According to MACE-MPA-0 (machine-learned potential), In3PAsSb (Cm) (-2.4% biaxial strain in the (001) plane) has an energy relative to the unstrained cell of 7.514 meV/atom and a mean in-plane stress, positive in tension of -1.658 GPa. According to GGA-PBEsol, TaTiSi2 (#47) (in the unit cell of ZrTiSi2) has a density of states within about 0.2 eV of the Fermi level of 0.651 states/eV per atom and a mean Fermi velocity of 4.665 10⁵ m/s. In the lab, YTaO4 (P2/c) shows a volume of 12.22 Å³/atom (diffraction). According to GGA-PBEsol, YTaO4 (#115) has a volume of 11.2 Å³/atom. In experiments on unstrained Ni (Fm-3m), the band gap is 0 eV (a metal, no gap). According to GGA-PBE, Ni (#225) (-1.5% strain applied along the [110] axis) has a computed band gap of 0.00 eV. According to GGA-PBE, ordered Al0.75In0.25 (#221) has a density of states within about 0.2 eV of the Fermi level of 0.463 states/eV per atom and a mean Fermi velocity of 12.17 10⁵ m/s. According to SevenNet-0 (machine-learned potential), ordered NbAs0.25P0.75 (#5) has a volume of 16.7 Å³/atom. According to r²SCAN, Ti3Ni3Al2 (#6) (-2% strain applied along the [001] axis) has a density of states within about 0.2 eV of the Fermi level of 0.828 states/eV per atom. In experiments on unstrained Li2WO4 (R-3), the optical gap is 4.1 eV (direct-transition Tauc fit, Kubelka-Munk Tauc plot). At the HSE06@PBE level, Li2WO4 (Fd-3m) (-1.2% biaxial strain in the (001) plane) shows a computed band gap of 6.49 eV. According to revPBE, ZrTa2C3 (#15) has a density of states within about 0.4 eV of the Fermi level of 0.288 states/eV per atom. According to PET-OMat-S (machine-learned potential), ordered MoSe1.5Te0.5 (#156) (remark: doubtful: it includes the strain energy of another functional's geometry) has a formation energy of -0.55 eV/atom. At the GGA-PBEsol level, MgZn2O3 (#12) (+0.75% biaxial strain parallel to (001)) shows a longest distance from O to its first shell of neighbours of 2.154 Å and a strain normal to the (001) plane of -0.529 %. At the GGA-PBEsol level, PbGa9 (C2) shows a volume of 19.4 Å³/atom.